Simulation summary

| Crystal | Symmetry | Case | Method | Remark | Result | observed |
|---|---|---|---|---|---|---|
| GeSi | No. 38 | cobalt substitutional on silicon (next to 4 Ge), -1.2% (100) biaxial strain ({110} of the parent cubic lattice), 1 out of 16 replaced | LDA | doubtful: the moment doesn't fit the electron count, so bands are partly filled on this k-mesh | calculated occupied-unoccupied gap 0.000 eV | - |
| hcp Co | P63/mmc | - | RPBE | - | density of states within about 0.2 eV of the Fermi energy 0.841 states/eV per atom; DOS spin polarization near EF -64.32 %; largest single-site spin moment (m_max) 1.615 μ_B | ordered moment 1.72 μB (for Co, 0 K, neutron diffraction) |
| BaCuP | P63/mmc | Ge substituting for P, 1 in 8 | r²SCAN | - | density of states within about 0.4 eV of the Fermi energy 0.218 states/eV per atom | - |
| (11-20) CCrMoN surface | No. 156 | 8.4 Å thick | PBE | doubtful | density of states within about 0.2 eV of the Fermi energy 0.539 states/eV per atom | - |
| Br6SnZn | - | aluminum substitutional on tin in a sheet, on 1 of 4 sublattice sites | HSEsol | - | E_vac − E_CBM 7.61 eV | - |
| AuInTe2 | P3m1 | (11-20) surface, 9.1 Å film | PBEsol | - | calculated E_gap 0.88 eV | - |
| SSe2 | No. 1 | - | PET-OMAD-S (machine-learned potential) | doubtful: it includes the strain energy of another functional's geometry | enthalpy of mixing ΔH_mix with respect to pure P3121 selenium and P3121 sulfur 26.58 meV atom⁻¹ | - |
| Al3AsSb2 | Imm2 | (010) surface, 19.0 Å film | LDA | - | mean nearest-neighbour (NN) spacing 2.517 angstrom; slab thickness between the outermost nuclei 17.37 angstrom; shortest interatomic contact 2.425 angstrom | - |
| YScInN3 | P3m1 | neutral Y vacancy, 24-atom cell, from the pure elements | SevenNet-0 (machine-learned potential) | - | defect formation energy 5.88 eV | - |
| Li3AlGa2O6 | C2/m | (100) surface, 12.6 Å film | PBE+D3(BJ) | - | E_vac − E_CBM 5.06 eV | - |
| (100) AsCaFe2P surface | No. 107 | 5.7 Å thick | LDA | doubtful | density of states within about 0.2 eV of the Fermi energy 0.930 states/eV per atom | - |
| zinc-blende ZnS | No. 216 | neutral zinc vacancy, 32-site supercell, μ_Zn at the Zn-rich limit | LDA | doubtful: it includes the strain energy of another functional's geometry | defect formation energy 4.19 eV | - |
| Na2ClBr | R-3m | (10-10) surface, 10.8 Å film | HSE03 | - | calculated E_gap 3.77 eV | - |
| AgBiS2 (silver bismuth sulphide) | No. 166 | - | r²SCAN+D4 | - | volume per atom 21.9 Å^3/atom | AgBiS2 (P-3m1): volume 22.79 Å³/atom (diffraction) |
| In5P4Sb | I-4 | neutral In vacancy (next to 4 P), 30-atom cell, from the pure elements | PBEsol | - | defect formation energy 4.05 eV | - |
| tungstenite (tungsten(IV) sulfide) | No. 194 | freestanding sheet, 1 monolayer | PBE0@PBE | - | calculated E_gap 3.06 eV | WS2 (monolayer, P63/mmc): optical gap 2.0 eV (monolayer, film, photoluminescence) |
| PdSSe | No. 14 | iridium substitutional on palladium (site 2 of 2), 25% Ir substitution | AM05 | - | calculated occupied-unoccupied gap 0.000 eV | - |
| RuCoGaAl | P4mm | (110) surface, 8.4 Å film | PBE | - | surface energy 1.89 J m⁻² | - |
| TiMo2 | Fmmm | (010) surface, 4.6 Å film | EAM (force field) | - | surface energy 1.90 J m⁻² | - |
| BiSb3SeTe5 | No. 8 | neutral antimony vacancy (site 3 of 3), 30 atoms per supercell | PBE+D3(BJ) | - | calculated widest DOS gap near the Fermi level EF 0.272 eV; calculated occupied-unoccupied gap 0.000 eV | - |
| rock-salt lead monoselenide | - | neutral selenium vacancy, 32 atoms per supercell | PBEsol | - | average displacement of first-nearest-neighbor atoms away from the defect site 0.001 angstrom; max. displacement of host atoms 0.001 angstrom | - |
| NbO6Sr2Zr | No. 225 | - | PBEsol | - | volume per atom 13.5 Å^3/atom | - |
| GaP (gallium monophosphide) | No. 166 | arsenic substitutional on phosphorus, doped at 1 in 14, biaxially strained by +0.75% in the (0001) plane | PBEsol | - | unit cell dimension a 3.856 angstrom; c-axis lattice parameter 19.10 angstrom; average bond length at the dopant site (4 nearest neighbors) 2.420 angstrom; relative change in volume per atom 0.387 % | - |
| Hf2STe5Zr | No. 8 | - | PET-OMat-S (machine-learned potential) | doubtful: it includes the strain energy of another functional's geometry | E_form -0.96 eV/atom | - |
| HfSi4Ti | No. 22 | - | PET-OMat-S (machine-learned potential) | - | volume per atom 15.3 Å^3/atom | - |
| CdMgS2Se2Zn2 | No. 3 | - | r²SCAN | doubtful: it includes the strain energy of another functional's geometry | E_form -1.03 eV/atom | - |
| (110) B1 manganous oxide surface | - | 6.3 Å thick | MACE-MPA-0 (machine-learned potential) | not the ground state | surface energy 1.31 J m⁻² | - |
| Ge2N2O | Cmc21 | (010) surface, 5.8 Å film | LDA | - | calculated E_gap 1.44 eV | - |
| CrMnAlSb | P21 | (001) surface, 5.0 Å film | PBE | - | density of states within about 0.2 eV of the Fermi energy 0.859 states/eV per atom; DOS spin polarization near EF -16.30 %; largest single-site spin moment (m_max) 3.253 μ_B | - |
| HgTe | F-43m | (110) surface, 9.2 Å film | PBEsol | - | ionization potential (IP) 4.89 eV | HgTe (F-43m): ionisation energy 5.5 eV (photoelectric threshold) |
| (010) Ni3Te2 surface | No. 11 | 3.8 Å thick | PBE | - | mean nearest-neighbour (NN) spacing 2.401 angstrom; slab thickness between the outermost nuclei 2.923 angstrom; shortest interatomic contact 2.275 angstrom | - |
| CZn2 | No. 58 | lithium substitutional on zinc, on 1 of 16 sublattice sites | r²SCAN | doubtful: it includes the strain energy of another functional's geometry | substitution energy E_sub -0.62 eV | - |